Task: estimate the PET-OMAD-S (machine-learned potential) result for AsSb3Sn4 [Pm-3m].
Answer: Debye temperature from elastic constants 216.0 K

Q: What does LAK give for MgTl2Y3 [P-3m1] (remark: doubtful: it includes the strain energy of another functional's geometry)?
A: The mixing energy relative to YTl and YMg in the Pm-3m structure is -47.81 meV per atom.

Q: What does PET-OMAD-S (machine-learned potential) give for Co2IrTa [P4/mmm]?
A: The cell volume per atom is 12.7 Å³/atom.

When unstrained KO3Ta (Pm-3m) is measured, the volume is 12.69 Å³/atom (298 K, diffraction).
Q: What does PW91 give for KO3Ta [Pm-3m] (+1% (001) biaxial strain)?
A: The cell volume per atom is 13.2 Å³/atom.

Q: What does r2SCAN give for Mo2PSb [P-6m2] (remark: without LO-TO splitting)?
A: The highest optical phonon frequency at Γ is 395 1/cm.

Task: estimate the AM05 result for SZr [P4/nmm] (shear strain of +2.25% between the [100] and [001] directions).
Answer: density of electronic states g(E) within roughly 0.2 eV on either side of the Fermi level 0.653 states/eV per atom, energy relative to the unstrained structure 0.790 meV per atom and τ 0.769 GPa

Task: estimate the PBEsol result for AgCu2Rh [P3m1].
Answer: product of resistivity and electron mean free path, averaged over directions 8.107 10⁻¹⁶ Ω m², ρλ perpendicular to the c-axis 6.733 10⁻¹⁶ Ω m², out-of-plane (c-axis) ρλ product 13.70 10⁻¹⁶ Ω m², Poisson's ratio (Hill) 0.348, aggregate compressional wave velocity VP 4.941 km s⁻¹ and transverse wave speed cT in a polycrystalline solid 2.383 km s⁻¹

Task: estimate the PBEsol result for As2BaCa2 [P-3m1].
Answer: lowest Γ-point phonon frequency excluding acoustic modes (imaginary reported as negative) 75.63 1/cm, lattice thermal conductivity at room temperature, averaged over x, y and z 2.682 W/(m·K), in-plane (⊥ c) lattice thermal conductivity at room temperature 2.779 W/(m·K), κL along the c axis at room temperature 2.487 W/(m·K) and directionally averaged lattice thermal conductivity at room temperature without isotope scattering 2.693 W/(m·K)

Q: What does MACE-MPA-0 (machine-learned potential) give for CNNbTi [Pmm2]?
A: The cell volume per atom is 10.9 Å³/atom.

Q: What does PBEsol give for α-B [R-3m] (-0.8% biaxial strain in the (10-10) plane) (remark: without LO-TO splitting)?
A: The highest optical phonon frequency at Γ is 1206 1/cm.

When GaSb (F-43m) at ambient pressure is measured, the hole mass is 0.4 m_e (approximate).
Q: What does MS2 give for GaSb (under 4 GPa pressure)?
A: The hole effective mass (harmonic mean over directions) is 0.101 m_0.

In experiments on HgSe (F-43m), the band gap is 0.0 eV (zero-gap material).
Q: What does B3LYP give for tiemannite (HgSe)?
A: The calculated VBM–CBM gap is 0.00 eV.

Experimentally, unstrained Cu2O (cuprite, Pn-3m) has a hole mass of 0.58 m_e.
Task: estimate the WC result for Cu2O [Pn-3m] (-1.5% (001) biaxial strain).
Answer: hole effective mass (harmonic mean over directions) 0.375 m_0, energy relative to the unstrained structure 0.953 meV per atom and mean in-plane stress σ∥ (positive = tensile) -0.612 GPa

Experiment gives unstrained O3PbTi (P4mm) a Young's modulus of 81 GPa (298 K). Experiment gives unstrained O3PbTi (perovskite, P4mm) a C11 of 235 GPa (300 K, Brillouin scattering). Experiment gives unstrained O3PbTi (tetragonal, P4mm) a C12 of 90 GPa.
Q: What does PBEsol give for tetragonal O3PbTi [P4mm] (-1% (001) biaxial strain)?
A: The hole effective mass (harmonic mean over directions) is 0.485 m_0, the G_Hill is 38.82 GPa, the aggregate Young's modulus Y (VRH) is 98.02 GPa, the single-crystal elastic constant C11 is 230.2 GPa and the single-crystal elastic constant C12 is 104.6 GPa.

Q: What does PBEsol give for InAl2N3 [I-4m2]?
A: The single-crystal elastic constant C33 is 232.8 GPa, the single-crystal elastic constant C44 is 122.7 GPa, the Poisson's ratio (Hill) is 0.287, the estimated Vickers hardness (empirical correlation) is 13.27 GPa, the aggregate compressional wave velocity VP is 7.776 km s⁻¹ and the transverse wave speed cT in a polycrystalline solid is 4.248 km s⁻¹.

Q: What does PBEsol give for Mg2SSe [P-4m2] (remark: without LO-TO splitting)?
A: The highest optical phonon frequency at Γ is 326 1/cm.

When K (bcc, Im-3m) is measured, the density is 0.86 g/cm³.
Q: What does PBEsol give for K [Fm-3m]?
A: The density is 0.914 g/cm^3.

In experiments on unstrained AlP (cubic, F-43m), the thermal conductivity is 92 W/(m K). In experiments on unstrained AlP (zincblende, F-43m), the thermal conductivity is 90 W/(m K) (298 K).
Task: estimate the PBEsol result for B3 AlP (+1% (001) biaxial strain).
Answer: lowest Γ-point phonon frequency excluding acoustic modes (imaginary reported as negative) 427.9 1/cm, lattice thermal conductivity at room temperature, averaged over x, y and z 84.67 W/(m·K), in-plane (⊥ c) lattice thermal conductivity at room temperature 86.35 W/(m·K), κL along the c axis at room temperature 81.32 W/(m·K) and directionally averaged lattice thermal conductivity at room temperature without isotope scattering 84.67 W/(m·K)

Task: estimate the PBEsol result for Li2NaP [Fm-3m].
Answer: lowest Γ-point phonon frequency excluding acoustic modes (imaginary reported as negative) 191.5 1/cm, orientationally averaged electronic relative permittivity εr,∞ 6.934, lattice thermal conductivity at room temperature, averaged over x, y and z 2.632 W/(m·K), directionally averaged lattice thermal conductivity at room temperature without isotope scattering 2.666 W/(m·K), directionally averaged long-wavelength refractive index 2.633 and birefringence Δn (ne − no) 0.000

Experimentally, ILi (Fm-3m) has a shear modulus of 10.89 GPa (rock salt, single crystal, 295 K, Hill average of single-crystal constants, ultrasonic pulse), a Young's modulus of 27.45 GPa (NaCl structure, polycrystal, 298 K, Voigt-Reuss-Hill average of single-crystal constants, from single-crystal elastic constants), a C11 of 28.5 GPa (single crystal, 298 K), a C12 of 14 GPa (NaCl type, 298 K, adiabatic) and a C44 of 14.07 GPa (NaCl structure, single crystal, 298 K, adiabatic, ultrasonic).
Task: estimate the LDA result for ILi [Fm-3m].
Answer: G_Hill 17.15 GPa, aggregate Young's modulus Y (VRH) 42.14 GPa, single-crystal elastic constant C11 49.31 GPa, single-crystal elastic constant C12 14.22 GPa, single-crystal elastic constant C44 16.88 GPa and highest Γ-point phonon frequency of the simulation cell 187.6 1/cm

Q: What does MACE-MPA-0 (machine-learned potential) give for C3MoNbTa [I4mm]?
A: The lowest Γ-point phonon frequency excluding acoustic modes (imaginary reported as negative) is 107.5 1/cm.

Task: estimate the PET-OMat-S (machine-learned potential) result for AgAl2Cu [P4/mmm] (remark: without LO-TO splitting).
Answer: highest optical phonon frequency at Γ 302 1/cm

Q: What does PBEsol give for Si-II?
A: The density of electronic states g(E) within roughly 0.2 eV on either side of the Fermi level is 0.361 states/eV per atom, the Fermi velocity averaged over the Fermi surface is 12.61 10⁵ m/s and the energy relative to the diamond cubic phase is 185.1 meV per atom.

Q: What does PET-OMAD-S (machine-learned potential) give for GeIn [Pm-3m]?
A: The cell volume per atom is 21.8 Å³/atom.